First-principles data

[MACE-MPA-0 (machine-learned potential)] GeOP2Si in Cc, No. 9: volume = 19.6 Å³ per atom
[PET-MAD-S 1.6 (machine-learned potential)] MgO5Sn2 in Cmcm, No. 63, P = 5 GPa: volume = 12.6 Å³ per atom
[DFT-LDA] AsCHf2 in R-3m, No. 166: volume = 15.2 Å³ per atom
[rev-vdW-DF2] trigonal Te in P3221, +1.6% biaxial strain in the (0001) plane: volume = 34.1 Å³ per atom [measured: unstrained Te (P3121): volume = 33.99 Å³/atom (diffraction)]
[PET-OMat-S (machine-learned potential)] Cs2F6MnNa in Fm-3m, No. 225: volume = 17.5 Å³ per atom
[DFT (PBE)] AlGaInP3 in Imm2, No. 44: volume = 22.6 Å³ per atom
[DFT-LDA] ordered W0.5Mo0.5S2 in P-6m2, No. 187, (0001) biaxial strain, ε = +1.5%: volume = 17.4 Å³ per atom
[r2SCAN+rVV10] TiSi3C3Sn in P3m1: volume = 13.9 Å³ per atom